DFT results

Calculations on Ni3Hf2Si4 (Cmce, #64) with DFT-PBE yield a maximum atom-resolved spin moment of 0.000 μB.

Calculations on HFeO2 (Cm) with vdW-DF-C09 yield a maximum atom-resolved spin moment of 3.625 μB. As measured, HFeO2 (Pnma) has an ordered moment of 3.8 μB (powder, for Fe, quoted from Bocquet and Kennedy).

Calculations on AgCrSe2 (silver chromium diselenide) (R3m, #160) (-0.5% biaxial strain in the (0001) plane) with PBE+U yield a maximum atom-resolved spin moment of 3.388 μB, an E_strained − E_unstrained of 0.316 meV/atom and a mean in-plane stress (negative in compression) of -0.429 GPa. In experiments on unstrained AgCrSe2 (R3m), the ordered moment is 2.55 μB (for Cr, powder neutron diffraction).

With DFT-HSE06, we obtain for a freestanding sheet of VSe2 (vanadium diselenide) (+1.5% biaxial strain in its plane) (remark: not the ground state) a maximum atom-resolved spin moment of 1.322 μB.